DFT results

rock-salt NaBr (Fm-3m), (001) surface, 8.9 Å film / r2SCAN / electron affinity: 1.54 eV; vs measured: NaBr (Fm-3m): electron affinity 0.4 eV (experimental parameter quoted from the review by Poole et al.)
Si3Ge2Sn(11-20) (P3m1), 6.0 Å film, hydrogen-capped / PBEsol / electron affinity: 3.38 eV